First-principles data

formula, space group, case, expt., functional, remark, result
PdPtCoV, "I4̄m2, no. 119", "Ir substitutional on Co, 1 in 8", -, PBEsol, doubtful, energy of substitution -0.23 eV
MAX-phase GaZr₂C(101̄0), -, 14.3 Å film, -, PBEsol, -, WF 3.75 eV
In₂CuPd₈(100), "C2/m, no. 12", 13.3 Å film, -, PBEsol, -, mean density of states in a window of roughly ±0.2 eV centred on E_F 0.597 states/eV per atom
In₄Au₅Ni(110), "C2/m, no. 12", 11.8 Å film, -, SG4, -, WF 4.19 eV
Ga₂SeS, "Pmn2₁, no. 31", -, -, sX-LDA, -, calculated VBM–CBM gap 1.80 eV
VPt3, Pm-3m, "(311) surface, 3.5 Å film", -, HSE06, doubtful, WF 4.87 eV
wurtzite CdSe(101̄0), "P6₃mc, no. 186", 14.9 Å film, -, PBEsol, -, surface energy γ 0.30 J/m^2
D019 InNi₃, -, "Ga substitutional on In, 1 in 6", -, r²SCAN, -, mean density of states in a window of roughly ±0.4 eV centred on E_F 0.849 states/eV per atom; spin polarisation of the electronic states near the Fermi level -40.59 %; total spin magnetic moment of the cell 4.333 μ_B; highest spin moment of any atom 0.280 μ_B
Co₃CrMg₂S₈, "R3̄m, no. 166", "neutral S-on-Mg antisite, 28-atom cell, from the pure elements", -, PET-OMat-S (machine-learned potential), not the ground state, E_f 3.48 eV
Ag₄Pd₅Mg(101), "P4/mmm, no. 123", 6.2 Å film, -, HISS, -, calculated VBM–CBM gap 0.00 eV
MnKCsCl₄Br₂, "I4̄m2, no. 119", -, -, PBEsol, -, average electron effective mass 0.75 m_e
Ba3Bi4O12, Im-3, "neutral O interstitial, 38-atom cell", -, LDA, -, mean density of states in a window of roughly ±0.4 eV centred on E_F 0.097 states/eV per atom
Pt₆Pd₂Rh, "Immm, no. 71", -, -, PBEsol, -, calculated VBM–CBM gap 0.00 eV
Zn₄La₂MgSi₃, "P4̄m2, no. 115", -, -, r²SCAN, -, lattice parameter a 4.248 Å; c-axis length 10.65 Å
Rh₂Ta(010), "Cmmm, no. 65", 11.9 Å film, -, r²SCAN, -, surface energy γ 2.82 J/m^2
CdZnMg₂S₄, "Cm, no. 8", -, -, PET-OMat-S (machine-learned potential), -, shear modulus (VRH average) 21.28 GPa; aggregate Young's modulus Y (VRH) 56.76 GPa; Γ-point frequency of the computational cell's topmost phonon branch 342.7 cm-1; ν_H 0.333; longitudinal acoustic velocity (polycrystalline average) 5.168 km/s; S-wave velocity of the polycrystalline material 2.583 km/s
YGeBi(001), "Cmcm, no. 63", 8.3 Å film, -, HISS, -, mean density of states in a window of roughly ±0.2 eV centred on E_F 0.297 states/eV per atom
Sr2CoTeO6, P21/c, "Cr substituting for Co, 1 in 4", -, r2SCAN+rVV10, -, total spin magnetic moment of the cell 11.07 μ_B; highest spin moment of any atom 2.539 μ_B
IrLi₂Si₃, "P6₃/mmc, no. 194", -, -, PBEsol, -, E_f -0.51 eV/atom
Sc2Zr3C4, C2/m, -, -, vdW-DF2, doubtful: it includes the strain energy of another functional's geometry, E_f -0.86 eV/atom
Fe₃RuY₂(101̄0), "P6₃/mmc, no. 194", 8.7 Å film, -, HSE06, -, magnetization M 1.31 Bohr magnetons per atom
AgEuSeF(100), "P4/nmm, no. 129", 10.2 Å film, "bulk AgEuSeF (P4/nmm): band gap 2.11 eV (powder, diffuse reflectance spectroscopy)", HISS, doubtful, calculated VBM–CBM gap 1.40 eV
CuPbAsF, "P4/nmm, no. 129", -, -, PET-MAD-S 1.6 (machine-learned potential), -, cell volume per atom 18.2 Å³ per atom
bcc Mo, -, "Ce at a substitutional site, 1 in 32", -, HSE06, doubtful: it includes the strain energy of another functional's geometry, energy of substitution 1.68 eV
Cd₂Mg₂Se₃Te, "Cm, no. 8", "Cu substitutional on Cd (next to 4 Se), 1 in 8", -, HSE06, -, calculated largest gap near E_F 1.575 eV; total spin magnetic moment of the cell 1 μ_B; highest spin moment of any atom 0.256 μ_B
MnS6F2, C2/m, -, -, rVV10, not the ground state, highest spin moment of any atom 4.310 μ_B
PdVS₂(112̄0), "P6̄m2, no. 187", 4.6 Å film, -, r²SCAN, -, mean density of states in a window of roughly ±0.2 eV centred on E_F 0.779 states/eV per atom
Ag₄Au₅, "I4/mmm, no. 139", -, -, r2SCAN+D4, -, cell volume per atom 17.2 Å³ per atom
PtSnS₃Se, "Cm, no. 8", "In substitutional on Pt, 1 in 6", -, BEEF-vdW, -, calculated largest gap near E_F 0.724 eV; calculated energy separation between the highest filled and lowest empty states 0.000 eV
Al₂Ta₂Hf, -, "(100) surface slab, about 11 Å thick (on the ordered crystal's own axes), with Ga for the outermost Al", -, HSE06, -, WF 4.17 eV
Pt₃ZrMg₂, "P3̄m1, no. 164", "neutral vacancy on the Mg sublattice (site 1 of 3), 36-atom cell, from the pure elements", -, r²SCAN, -, E_f 2.87 eV
BaLaAu4, -, "(11-20) film, about 7 Å thick (on the ordered crystal's own axes), with Cu for the outermost Au", -, PBEsol, -, mean nearest-neighbor separation 2.753 Å; separation of the outermost nuclei along the surface normal 4.476 Å; nearest-neighbor distance between a substituted site and the rest of the film 2.678 Å